Calculated properties

| Compound | Symmetry | System | Functional | Remark | Conduction band minimum below the vacuum level [eV] | observed |
|---|---|---|---|---|---|---|
| monoclinic Bi2SeTe2 | P21/m | (001) slab, 11.9 Å thick film | r2SCAN | - | 3.93 | - |
| monoclinic S2SnSr | P21/m | (100) slab, 12.6 Å thick film | r2SCAN+D3(BJ)-ATM | - | 3.31 | - |
| monoclinic diindium trisulfide (In2S3) | Cm | free-standing 2D crystal, 1 monolayer | rVV10 | doubtful | 5.35 | - |
| trigonal CsSb2TlZn2 | P-3m1 | (11-20) slab, 11.3 Å thick film | PBEsol | - | 3.24 | - |
| monoclinic Sn2SrTe3 | C2/m | (010) slab, 20.5 Å thick film | N12 | - | 4.38 | - |
| rhombohedral Fe3Sb2Ti2 | R3m | (11-20) slab, 10.4 Å thick film | r2SCAN | - | 4.04 | - |
| monoclinic ordered Ge0.4Si0.6 | C2/c | (001) slab, 15.5 Å thick hydrogen-passivated film | PBEsol | - | 3.75 | - |
| tetragonal ordered SrSe0.8Te0.2 | I4/m | (001) slab, 6.3 Å thick film | PBEsol | - | 2.37 | - |
| orthorhombic ordered InP0.2As0.4Sb0.4 | Imm2 | (100) slab, 6.6 Å thick film | HSE06 | - | 4.29 | - |
| IrAsTe | - | (010) film, about 12 Å thick, with S for the outermost Te | HSE06 | - | 4.48 | - |
| trigonal HgSSn | P3m1 | (11-20) slab, 5.9 Å thick film | r2SCAN | - | 3.43 | - |
| AlSiO3 | - | (10-10) film, about 8 Å thick (on the ordered crystal's own axes), with Se for the outermost O | r2SCAN | - | 2.48 | - |
| ZnSb2 | P21/c | (001) surface, 12.9 Å film | BEEF-vdW | - | 4.28 | - |
| monoclinic AsBa2NZn | P21/m | (010) slab, 8.3 Å thick film | PBEsol+D3(BJ) | - | 1.38 | - |
| rhombohedral LuO3Y | R-3 | (0001) slab, 9.9 Å thick film | PBEsol | - | 1.17 | - |
| SrO2 | Cmcm | (100) surface, 10.3 Å film | HSE06 | - | 1.08 | - |
| tetragonal Ga2PoSe4 | I4/m | (101) slab, 9.7 Å thick film | HSE06 | - | 4.04 | - |
| tetragonal BaIn2Te4 | I422 | (100) slab, 12.7 Å thick film | HISS | - | 3.94 | - |
| rhombohedral strontium dithionate (SrS2O6) | R3 | free-standing 2D crystal, 3 monolayers | r2SCAN | - | 2.02 | - |
| GeSi3 | P-4m2 | (100) surface, 5.8 Å film, hydrogen-capped | r2SCAN | - | 3.23 | - |
| Ba2GaSnAs | P21/m | (010) surface, 6.9 Å film | WC | - | 2.95 | - |
| Sr2V2O7 | - | (110) film, about 12 Å thick (on the ordered crystal's own axes), with Se for the outermost O | HISS | - | 3.73 | - |
| monoclinic AsP3 | Pm | free-standing 2D crystal, 2 monolayers | LDA | doubtful | 4.19 | - |
| orthorhombic ordered Hg0.5Zn0.5S | Pna21 | (010) slab, 15.9 Å thick film | r2SCAN | - | 4.49 | - |
| ordered AlP0.6As0.4 | - | thin film exposing the (010) face, approximately 8 Å thick, {110} in cubic notation | PBEsol | - | 4.43 | - |
| KRhF6 | - | (11-20) film, about 8 Å thick, with Cl for the outermost F | HSE06 | - | 6.71 | - |
| Ga2O3 | Pbcn | (100) surface, 3.7 Å film | PBEsol | - | 4.79 | Ga2O3 (C2/m): electron affinity = 4 eV (single crystal, (100) face, photoemission spectroscopy) |
| Ca2PbSnO6 | - | (010) film, about 12 Å thick (on the ordered crystal's own axes), with Se for the outermost O | rMS-RPBEl | - | 5.27 | - |
| monoclinic Br2ClY | C2/m | free-standing 2D crystal, 2 monolayers | rVV10 | - | 3.72 | - |
| monoclinic GeSe6Sn5 | C2/m | (010) slab, 12.5 Å thick film | WC | - | 3.76 | - |
| rhombohedral Ag2CaLi2P2 | R-3m | (10-11) slab, 10.9 Å thick film | PBEsol | - | 3.23 | - |
| rhombohedral Bi2Po3 | R-3m | free-standing 2D crystal, 3 monolayers | TASK | - | 4.08 | - |